C₂Cl₃N (P2₁/c), at 1.5 GPa
functional: r2SCAN+D3(BJ)-ATM
calculated lowest direct bandgap: 4.510 eV

Na2TaNbO6 (R3)
functional: HSE06
calculated lowest direct bandgap: 4.260 eV

CsCdCO3F (P-6m2)
functional: GW (G0W0@PBE)
calculated lowest direct bandgap: 3.319 eV

CdSc₂S₄ (R3̄m)
functional: r2SCAN+D3(BJ)
calculated lowest direct bandgap: 2.739 eV
measured: CdSc2S4 (spinel, Fd-3m): optical gap 2.3 eV (optical absorption)

AgNbO₃ (silver niobium oxide) (C2/m)
functional: RS-DDH
calculated lowest direct bandgap: 3.244 eV
measured: AgNbO3 (Pbcm): band gap 2.8 eV (polycrystal, UV-vis absorption)

PbGe₃Si₁₄C₂ (Pm)
functional: HSE06
calculated lowest direct bandgap: 0.341 eV

In₅GaP₅As (P3m1)
functional: r2SCANh
calculated lowest direct bandgap: 1.069 eV

orthorhombic molybdenum hexafluoride, -0.75% uniaxial strain along [001]
functional: GW (G0W0@r2SCAN)
calculated lowest direct bandgap: 7.603 eV

In₃Ga₃PAs₅ (R3), +0.5% uniaxial strain along [0001]
functional: r2SCAN0
calculated lowest direct bandgap: 1.387 eV

MgWN₂ (P6₃/mmc), -1% biaxial strain in the (0001) plane
functional: mBJ
calculated lowest direct bandgap: 2.053 eV

Hf₃PtSe₈ (P1), -2% biaxial strain in the (001) plane
functional: HSE06+D3
calculated lowest direct bandgap: 1.070 eV
E_strain: 4.458 meV atom⁻¹
mean in-plane stress σ∥ (positive = tensile): -1.467 GPa

GaBN₂ (P3m1)
functional: HSE06
calculated lowest direct bandgap: 4.745 eV